Computed values

Calculations on MgMn₃O₄ [Pm3̄m, no. 221] with r2SCAN+U yield a calculated band gap Eg of 2.3 eV. Calculations on Ba8Pt8MoTe7O48 [P312] (start: r²SCAN) with GW (G0W0@r2SCAN) yield a calculated band gap Eg of 3.6 eV. Calculations on Al4SbAs3 [P-43m] with DD-r2SCANH with spin-orbit coupling yield a calculated band gap Eg of 1.4 eV. With DD-r2SCANH with spin-orbit coupling, we obtain for Ba₃GaN₃ [P6₃/m, no. 176] a calculated band gap Eg of 1.4 eV. Calculations on ordered CaSnAs₁.₅P₀.₅ [C2, no. 5] with DD-RSH-CAM with spin-orbit coupling yield a calculated band gap Eg of 1.5 eV. Calculations on BaHo₂Te₄ [Pnma, no. 62] with hybrid DFT (HSE06) (remark: 4f levels left out) yield a calculated band gap Eg of 1.4 eV. With DFT (r2SCAN), we obtain for Mg₂InCr₃S₈ [R3̄m, no. 166] a calculated band gap Eg of 1.9 eV. Calculations on LaIr₃ [R3̄m, no. 166] with DFT (r2SCAN) yield a calculated band gap Eg of 0.0 eV. When it is measured, the band gap is 0 eV (a metal, no gap). With hybrid DFT (HSE06), we obtain for La₂W₁₉O₅₇ [P1̄, no. 2] a calculated band gap Eg of 0.0 eV. Calculations on Hg₈Cd₇TiTe₈S₈ [P1, no. 1] with r2SCANh yield a calculated band gap Eg of 0.3 eV. Calculations on C₂₂F₁₄ [C2/m, no. 12] with hybrid DFT (HSE06) yield a calculated band gap Eg of 2.9 eV. Measurements on C22F14 (P21/c) find a band gap of 2.5 eV (film, 10 nm). Calculations on Sc₃GaO₆ [R3̄, no. 148] with DD-RSH-CAM with spin-orbit coupling yield a calculated band gap Eg of 7.8 eV. Calculations on Ca₇PtSn₁₆O₃₂ [P1, no. 1] with hybrid DFT (HSE06) yield a calculated band gap Eg of 2.9 eV. With DD-RSH-CAM with spin-orbit coupling, we obtain for Lu₂ZrO₅ [C2/c, no. 15] a calculated band gap Eg of 7.3 eV. Calculations on Ca₂Au₃Ga₅ [Ibam, no. 72] with DFT (r2SCAN) yield a calculated band gap Eg of 0.0 eV. With hybrid DFT (HSE06), we obtain for InGaBr₃ [P2₁/c, no. 14] a calculated band gap Eg of 3.6 eV. Calculations on ordered Sc₀.₂₅Al₀.₇₅N [Cm, no. 8] with DFT (r2SCAN) yield a calculated band gap Eg of 4.3 eV. With hybrid DFT (HSE06), we obtain for defect chalcopyrite HgGa₂Se₄ [I4̄, no. 82] a calculated band gap Eg of 1.8 eV. Experimentally, it has a band gap of 1.95 eV (defect chalcopyrite, 298 K). Calculations on Ga₂GeTe [I4̄2d, no. 122] with evGW0 yield a calculated band gap Eg of 1.2 eV. Calculations on ZnCN₂ [I4̄2d, no. 122] with hybrid DFT (HSE06) yield a calculated band gap Eg of 4.9 eV. Measurements on ZnCN2 (I-42d) find a band gap of 4.32 eV (indirect gap). Calculations on MnZr₇(P₂O₇)₈ [P1̄, no. 2] with PBE0 yield a calculated band gap Eg of 4.2 eV. With DFT (r2SCAN), we obtain for Fe₂Zn₅ [R3̄m, no. 166] a calculated band gap Eg of 0.0 eV. With DFT (r2SCAN), we obtain for cubic perovskite RbCaH₃ a calculated band gap Eg of 3.8 eV. With hybrid DFT (HSE06), we obtain for Ag16InGa15Se24S8 [P1] a calculated band gap Eg of 1.6 eV.